Calculated properties

Measurements on unstrained BiFeO3 (R3c) find an ordered moment of 3.8 μB (for Fe, approximate). r2SCANh predicts that rhombohedral BiFeO<sub>3</sub> (space group R3c) (uniaxially strained by +2% along [0001]) has a theoretical smallest direct gap of 3.058 eV and a largest spin moment on one atom of 4.072 μB. revPBE gives rhombohedral MgZnGe<sub>2</sub>O<sub>6</sub> (space group R3) an electron effective mass of 0.27 m_e. In experiments on Cd0.5Zn0.5S0.5Se0.5 (wurtzite, P63mc), the band gap is 2.43 eV (film, 300 K, optical transmission). HSE06@PBE gives trigonal CdZnSSe (space group P3m1) (ε<sub>biax</sub> = +1.5% in the (11-20) plane) a theoretical smallest direct gap of 1.483 eV. r2SCAN meta-GGA gives orthorhombic PbGeS<sub>4</sub> (space group Cmmm) (remark: doubtful: it includes the strain energy of another functional's geometry) a formation energy of 0.04 eV/atom. SCAN gives hexagonal PdSb (space group P6<sub>3</sub>/mmc) (initial structure: wurtzite) a density of states within about 0.2 eV of the Fermi level of 0.653 states/eV per atom. DFT (PBE) predicts that a free-standing 2D crystal of Bi<sub>2</sub>Se<sub>3</sub> (both in-plane lattice constants changed by +3%) has an energy relative to the unstrained cell of 12.35 meV/atom and a mean in-plane stress, positive in tension of 2.192 N/m. DFT (PBEsol) predicts that rhombohedral Zr<sub>2</sub>Ti<sub>2</sub>VN<sub>5</sub> (space group R-3m) (ε<sub>biax</sub> = +1.6% in the (0001) plane) has a strain normal to the (0001) plane of -1.382 %. DFT (PBEsol) predicts that cubic YHg (space group Pm-3m) has a density of states within about 0.2 eV of the Fermi level of 1.089 states/eV per atom, a mean Fermi velocity of 3.389 10⁵ m/s, a Drude plasma energy (mean over directions) of 4.457 eV and a resistivity times mean free path, ρλ (mean over directions) of 12.17 10⁻¹⁶ Ω m².